Calculated properties

BaMn₂Sb₂ (I4/mmm) by PBE (remark: not the ground state) -> net magnetization 1.42 Bohr magnetons per atom
LaInSeTe (R3m) by LDA (remark: doubtful: it includes the strain energy of another functional's geometry) -> formation energy -1.13 eV/atom
Ge3Si (P63mc) by MACE-MPA-0 (machine-learned potential) -> minimum optical phonon frequency ω_min at the Γ point (imaginary modes negative) 58.26 cm-1
NbSSe (P-3m1) by vdW-DF-cx -> atomic volume 20.4 Å^3/atom
Cu₂InGaO₄ (P3̄m1) by PBE (remark: without LO-TO splitting) -> highest phonon wavenumber at q = 0 (without LO–TO splitting) 691 cm-1
MgSeO (R3) by HSE06@PBE -> calculated energy gap 2.36 eV
B2 RhAl (Pm3̄m) by MACE-MPA-0 (machine-learned potential) -> bulk modulus 204 GPa
SbVS₄ (P6₃/mmc), spins alternating (0001) planes by vdW-DF-cx (remark: doubtful: it includes the strain energy of another functional's geometry) -> energy relative to the ferromagnetically initialized configuration 2.00 meV per V atom
Si₃CO₈ (C2), +1.5% biaxial strain in the (001) plane by GLLB-SC -> conduction-band effective mass 0.57 mₑ
AuZn (Pm3̄m), on the lattice of MnZn by PBEsol -> DOS near E_F (about ±0.4 eV) 0.219 states/eV per atom
Sc₄Fe₂InAl (Pmmm), -1.2% biaxial strain in the (010) plane by MACE-MPA-0 (machine-learned potential) -> strain energy 2.686 meV/atom, average in-plane stress (σ_xx + σ_yy)/2 (tensile > 0) -2.007 GPa
LaRu₂Si₂ (I4/mmm) by SevenNet-0 (machine-learned potential) -> atomic volume 18.0 Å^3/atom
AuCu2AsS4 (P-42m) by PET-OMat-S (machine-learned potential) -> formation energy -0.08 eV/atom
HfTiSi2 (P21/m) by PBE -> DOS near E_F (about ±0.2 eV) 0.289 states/eV per atom
Mg₃ZnO₄ (C2/m), +6.75% shear strain between [100] and [010] by mBJ -> calculated energy gap 5.07 eV
Mo₄Hf₄CN₇ (Amm2), at 5 GPa by PBE+rVV10L -> DOS near E_F (about ±0.4 eV) 0.425 states/eV per atom
MgSnO₂ (P4/mmm) by PBEsol -> atomic volume 13.4 Å^3/atom
LaNi3 (R-3m), -1% biaxial strain in the (0001) plane by PBEsol -> atomic volume 14.5 Å^3/atom [experiment: unstrained LaNi3 (R-3m): volume 15.56 Å³/atom (diffraction)]
K₆InAuS₄ (R3̄) by PBEsol -> directionally averaged hole effective mass (harmonic mean) 2.131 mₑ
CaO₂ (I4/mmm) by r2SCAN -> conduction-band effective mass 1.32 mₑ
ferroelectric LiNbO₃, started as R3c by HSE06@PBE -> calculated minimum direct band gap 5.511 eV [experiment: smallest direct gap 3.9 eV (single crystal, 298 K, direct transition)]
SbFeO₃ (R3c), +2.25% shear strain between [11-20] and [0001] by PBEsol -> net magnetization 0.00 Bohr magnetons per atom
Mo₆SbS₈ (R3̄), +4.5% biaxial strain in the (0001) plane by LDA -> atomic volume 18.7 Å^3/atom
In2PAs (P-4m2) by PBEsol -> atomic volume 26.6 Å^3/atom